Calculated properties

vanadium telluride VTe2, 2D sheet / GGA-PBE / ionization energy 5.10 eV
Pt-Co-Ni compound PtCo2Ni [P3m1], -0.8% [1-100] uniaxial strain / GGA-PBEsol / DOS near EF (about ±0.2 eV) 0.876 states/eV per atom / Fermi-surface average of vF 3.571 10⁵ m/s / spin polarisation near the Fermi level -59.83 % / maximum local spin moment 1.748 μB / E(ε) − E(0) 0.813 meV per atom / uniaxial stress (tension positive) -2.649 GPa
rutile (TiO2) / r2SCAN meta-GGA (remark: doubtful: it includes the strain energy of another functional's geometry) / ΔEf -3.36 eV atom⁻¹; vs experiment: formation enthalpy -945 kJ/mol, or -3.26 eV/atom (rutile, 298 K)
zinc silicide Zn5Si [R32] / GGA-PBE / density 5.979 g/cc / average nearest-neighbor distance ⟨dNN⟩ 2.596 Å / cell parameter a 4.458 Å / cell length c 17.19 Å / mean distance between the silicon site and the 6 closest atoms 2.630 Å
Ga2NAs [P3m1], at 2 gigapascals / rev-vdW-DF2 / density 6.048 g/cc / average nearest-neighbor distance ⟨dNN⟩ 2.202 Å / average first-shell bond length around the Ga site 2.256 Å
lithium magnesium zirconium oxide Li2MgZrO4 [I-4m2], +0.8% [001] uniaxial strain / r2SCAN meta-GGA / min. optical phonon freq. at Γ (imag. as negative) -97.75 cm-1 / average ε∞ 3.709 / long-wavelength refractive index n∞ averaged over polarisation directions 1.926 / signed birefringence (nε − nω) 0.034
t-ZrO2 / GGA-PBE (remark: without LO-TO splitting) / top zone-centre optical mode 620 cm-1; vs experiment: highest zone-centre phonon 648 cm⁻¹ (tetragonal, powder, Raman spectroscopy)
NaMoSO [R3m], biaxial ε∥ = +1%, (0001) plane / PW91 / computed energy band gap 0.00 eV
CdPSe3, 2D sheet / PET-MAD-S 1.6+D3(BJ) (machine-learned potential) (remark: without LO-TO splitting) / top zone-centre optical mode 455 cm-1
hafnium titanium oxide Hf2TiO6 [P-3m1] / PBE0 / computed direct gap Eg,dir 4.394 eV
zirconium tungsten nitride ZrW2N3 [Immm], at the lattice parameters of ZrTi2N3 / WC / DOS near EF (about ±0.2 eV) 0.525 states/eV per atom
rock-salt ZrN [Fm-3m] / r²SCAN+rVV10 / single-crystal elastic constant C44 124.3 GPa / Voigt-Reuss-Hill Poisson ratio ν_VRH 0.254 / aggregate compressional wave velocity VP 8.128 km/s / polycrystalline shear wave velocity 4.670 km/s / Debye temperature from elastic constants 674.4 K; vs experiment: C44 138 GPa (295 K, neutron scattering), Poisson's ratio 0.25, Debye temperature 515 K (B1, calorimetric, computed per mole of metal atoms only, low-temperature specific heat)